First-principles data

DFT (PBE) run on Cs-Pt-Pd compound Cs4PtPd [R-3m] finished: calculated band gap = 0.86 eV
DFT (PBE) run on ordered Mg0.75Zn0.25O [Cmmm], uniaxial strain ∥ [010]: -0.8% finished: electron effective mass = 0.30 electron masses
DFT (PBEsol) run on gold cadmium zirconium selenide Au6CdZrSe6 [R3], (0001) in-plane biaxial strain of -0.75% finished: volume = 23.9 Å³ per atom
DFT (PBE) run on Ga3PAs2 [Cm], uniaxial strain ∥ [010]: +1% finished: volume = 22.8 Å³ per atom
mBJ run on ordered Mg0.5Cd0.5Ge0.5Si0.5O3 [R3], (0001) biaxial strain, ε_∥ = +3%, ε_⊥ = 0 finished: calculated band gap = 4.48 eV
DFT (PBE) run on B2 RuAl [Pm-3m], +1% biaxial strain in the (111) plane (remark: without LO-TO splitting) finished: highest zone-center phonon = 317 cm⁻¹
DFT-LDA run on niobium zirconium oxide NbZr3O8 [R-3m], under an applied pressure of 2.5 GPa (remark: doubtful: the average over energy may be far from the value at the Fermi level itself, and can even change the other way) finished: density of states within about 0.4 eV of the Fermi level = 0.319 states/eV per atom
r2SCAN+rVV10 run on hexagonal Sb4GeTe7 finished: formation energy = -0.12 eV per atom; vs experimental value: formation enthalpy = -135.32 kJ/mol, or -0.11687 eV/atom (layered tetradymite-like, 298 K, silver-saturated, extrapolated from 455-505 K, EMF of galvanic cells)
HSE06@PBE run on calcium bismuth hydride Ca2BiH [P-6m2], under an applied pressure of 6 GPa finished: calculated band gap = 2.01 eV
DFT (PBEsol) run on niobium molybdenum nitride Nb7MoN8 [Pmm2], (010) in-plane biaxial strain of +2.4% finished: volume = 10.7 Å³ per atom
r2SCAN meta-GGA run on potassium lanthanum titanium oxide KLaTiO4 [P4/nmm] finished: volume = 14.2 Å³ per atom; vs experimental value: volume = 14.20 Å³/atom (298 K, diffraction)
PBE+D3 run on ordered Mg0.5Zn0.5O [R3m], (10-10) in-plane biaxial strain of +1% finished: calculated smallest direct gap = 1.627 eV; vs experimental value: Mg0.5Zn0.5O (alloy, P63mc): band gap = 4.5 eV (film)
PBE0@PBE run on ordered Cd0.8Hg0.2Se [P6_3mc] finished: calculated band gap = 1.58 eV
DFT-LDA run on luzonite-type In0.75Ga0.25As [P-43m], uniaxial strain ∥ [110]: -4.5% finished: energy relative to the unstrained cell = 13.98 meV/atom, uniaxial stress, positive in tension = -3.962 GPa
DFT (PBE) run on Mn-Ni-Al compound MnNiAl [P6_3/mmc], uniaxial strain ∥ [1-100]: -1% finished: lattice constant a = 4.108 Å, lattice constant c = 5.142 Å, density = 6.172 g/cm³, mean distance to the nearest neighbour = 2.438 Å, shortest distance from Ni to its first shell of neighbours = 2.371 Å, longest distance from Ni to its first shell of neighbours = 2.716 Å
r2SCAN meta-GGA run on Ge5SiN8 [R-3m], +3% biaxial strain in the (0001) plane finished: electron effective mass = 0.20 electron masses
DFT (PBE) run on AgYTe2 [P4/mmm], at 1 GPa finished: lattice constant a = 4.316 Å, lattice constant c = 6.111 Å, density = 6.594 g/cm³, mean distance to the nearest neighbour = 3.052 Å, mean distance from the Y site to its 6 nearest neighbours = 3.053 Å; vs experimental value: AgYTe2 (trigonal, CuScS2 type, P3m1) at ambient pressure: density = 6.6 g/cm³ (X-ray)
GW (G0W0 from PBE) run on cadmium beryllium sulfide Cd2BeS3 [P3m1] finished: calculated band gap = 2.59 eV
PET-OMat-S+D3(BJ) (machine-learned potential) run on CsRbMnH6 [F-43m], on the lattice of CsKMnH6 finished: shear modulus (Hill average) = 5.42 GPa, Young's modulus (Hill average) = 14.74 GPa, elastic constant C11 = 24.51 GPa, elastic constant C12 = 13.99 GPa, elastic constant C44 = 5.53 GPa
GW (G0W0 from PBE) run on WO3 [P4/nmm], +1.5% uniaxial strain along [001] finished: calculated smallest direct gap = 1.163 eV; vs experimental value: unstrained WO3 (P21/c): smallest direct gap = 3.5 eV (direct optical gap, photoelectrochemical)
PBEsol+U run on manganese hafnium oxide MnHfO3 [R3c], (0001) in-plane biaxial strain of -0.75% finished: magnetic moment = 0.00 μB per atom
GW (G0W0 from PBE) run on zinc silicon nitride [P3m1], (0001) in-plane biaxial strain of -1.2% finished: calculated band gap = 1.89 eV
DFT (PBEsol) run on Ni3Au3Sn2 [R-3m], +2% biaxial strain in the (10-10) plane finished: volume = 16.0 Å³ per atom
RPBE run on Bi2RuFeO6 [R3] (remark: not the ground state) finished: density of states within about 0.2 eV of the Fermi level = 0.652 states/eV per atom, spin polarisation near the Fermi level = 29.73 %, largest spin moment on one atom = 3.669 μB
non-SCC DFTB (tight binding) run on SiC2 [P-3m1], +1% biaxial strain in the (0001) plane finished: energy relative to the unstrained cell = 3.314 meV/atom, mean in-plane stress, positive in tension = 5.563 GPa
rev-vdW-DF2 run on GeBi3SbS7 [P3m1], (0001) in-plane biaxial strain of -3% finished: calculated smallest direct gap = 0.647 eV
DFT (PBEsol) run on half-Heusler LuNiBi finished: density = 11.70 g/cm³, mean distance to the nearest neighbour = 2.733 Å, lattice constant a = 6.310 Å, mean distance from the Lu site to its 4 nearest neighbours = 2.733 Å; vs experimental value: a = 6.335 Å (polycrystal, powder X-ray diffraction)
MACE-MPA-0 (machine-learned potential) run on KBiZr2O6 [P4/mmm] (remark: without LO-TO splitting) finished: highest zone-center phonon = 770 cm⁻¹
DFT (PBEsol) run on Fe-Pt-Ni compound FePt2Ni9 [P4/mmm], (110) in-plane biaxial strain of +3% finished: strain normal to the (110) plane = -1.885 %
DFT (PBEsol) run on Ru-Co-Cu compound Ru2CoCu [Pmmm], (001) in-plane biaxial strain of -1.5% (remark: doubtful) finished: longest distance from Co to its first shell of neighbours = 2.613 Å, strain normal to the (001) plane = 1.829 %
DFT (PBEsol) run on lead tin carbide PbSnC2 [P-4m2] finished: formation energy = 1.09 eV per atom
GFN1-xTB (tight binding) run on boron monoarsenide [P6_3/mmc] (remark: without LO-TO splitting) finished: highest zone-center phonon = 862 cm⁻¹; vs experimental value: BAs (zinc blende, F-43m): highest zone-centre phonon = 698 cm⁻¹ (single crystal, 294 K, Raman spectroscopy)